Simulation summary

Task: estimate the GGA-PBEsol result for MoFeCu2 (Pmmm).
Answer: average volume per atom 12.3 Å³ per atom

Task: estimate the GGA-PBEsol result for rock salt indium monoselenide (Fm3̄m).
Answer: average volume per atom 24.4 Å³ per atom

Task: estimate the GGA-PBEsol result for Ba₂ZrRuO₆ (P4/mmm).
Answer: average volume per atom 13.7 Å³ per atom

Task: estimate the PET-OMat-S (machine-learned potential) result for cubic perovskite SrNbO3 (Pm-3m) (+0.75% biaxial strain in the (110) plane).
Answer: average volume per atom 13.8 Å³ per atom
Experimentally, unstrained SrNbO3 (Pnma) has a volume of 13.07 Å³/atom (diffraction).